When the (010) surface of Li2TeS3 [P21/c] (17.0 Å film) is calculated with TASK, the ionization potential (IP) is 6.6 eV.
We ran vdW-DF3-opt2 on BaSbAsP [C2] and found that its DOS near EF (about ±0.4 eV) is 0.161 states/eV per atom and its mixing energy relative to BaSbAs2 and BaSbP2 in the C2/m structure is 10.11 meV atom⁻¹.
When neutral antisite silicon on the germanium sublattice (SiGe) (site 4 of 4) in ordered Sn0.25Si0.25Ge0.5 [P3m1] (32-atom cell, from the pure elements) is calculated with HSE06 (remark: doubtful: it includes the strain energy of another functional's geometry), the formation enthalpy is 0.1 eV.
When InGa2TeSe2 [Cm] is calculated with rev-vdW-DF2 (remark: doubtful: the gap is so narrow that the bands may be inverted), the hole effective mass (harmonic mean over directions) is 0.113 m₀.
We ran PBEsol on Sc4IrBi2 [I4/mcm] (remark: without LO-TO splitting) and found that its highest-frequency Γ mode without LO–TO splitting is 271 1/cm.
When TaVFe [P4/nbm] is calculated with HSE06, the DOS near EF (about ±0.4 eV) is 0.697 states/eV per atom.
We ran PBEsol on a (11-20) slab of MgLa2HfO6 (about 11 Å thick, with Se for the outermost O) and found that its ionization potential (IP) is 6.8 eV.
We ran HSE06 on rutile GeO2 [P42/mnm] and found that its calculated largest energy gap near the Fermi level is 3.698 eV and its calculated HOMO-LUMO gap is 3.698 eV. In the lab, it shows a band gap of 4.68 eV (rutile, 10 K, optical absorption).
We ran PBEsol on a (100) slab of SrAg2GaSi (about 9 Å thick (on the ordered crystal's own axes), with Zn for the outermost Ag) and found that its average nearest-neighbor distance is 2.622 Å, its vertical distance between the top and bottom atoms is 6.807 Å and its distance from a substituted site to the nearest host atom in the film is 2.413 Å.
When the (10-10) surface of TiSiO4 [P63mc] (4.8 Å film) is calculated with r²SCAN+rVV10, the ionization potential (IP) is 6.4 eV.
We ran AM05 on a neutral selenium vacancy (VSe) (site 2 of 3) in NaPSe3 [P-1] (30-atom cell, from the pure elements) (remark: doubtful: it includes the strain energy of another functional's geometry) and found that its formation enthalpy is 0.5 eV.
When ScTi2PtN [I4/mcm] is calculated with PET-OMAD-S (machine-learned potential), the formation energy per atom is -1.4 eV atom⁻¹.